DFT results

- Fe2PtNiN in P4/mmm, under 10 GPa pressure: HSE06 (remark: doubtful: the cells may be in different spin or electronic states, so their differences needn't come from the stated change) bulk modulus K 228 GPa
- YLu2Cu3 in P4/mmm: SevenNet-l3i5 (machine-learned potential) bulk modulus K 75 GPa
- CdPbSSe in R3m: PET-OMAD-S (machine-learned potential) bulk modulus K 63 GPa
- Cs4MgCdGe2 in C2/m: PBEsol bulk modulus K 13 GPa
- rock salt zinc oxide in Fm-3m: SevenNet-l3i5 (machine-learned potential) bulk modulus K 172 GPa [measured: bulk modulus 191 GPa (powder, 300 K, X-ray P-V-T Birch-Murnaghan fit)]
- LiNbIrTl in F-43m, lattice fixed to that of LiNbIrAl: r2SCAN bulk modulus K 269 GPa
- Hf2NbGa in Cmcm: PBEsol bulk modulus K 133 GPa
- GaIn3N3As in P3m1: PBEsol bulk modulus K 105 GPa
- HfVSi4C6 in Cm: MACE-MPA-0 (machine-learned potential) bulk modulus K 176 GPa
- In6AlAs6Bi in R3m: SevenNet-l3i5 (machine-learned potential) bulk modulus K 47 GPa
- Y4SnPTe2 in Imma, C2/m atomic arrangement with 62% mixed pairs: MACE-MPA-0 (machine-learned potential) bulk modulus K 60 GPa
- SrMg2Sb2O8 in P-3: MACE-MPA-0 (machine-learned potential) bulk modulus K 62 GPa
- CaInAlF6 in P312: PBEsol bulk modulus K 34 GPa
- Co3Ag2Cu2 in I4mm: EAM (force field) bulk modulus K 133 GPa
- TiWPt2Al4 in Pmm2: PET-MAD-S 1.6 (machine-learned potential) bulk modulus K 162 GPa
- CrPt4CoP in P4/mmm: r2SCAN (remark: doubtful) bulk modulus K 208 GPa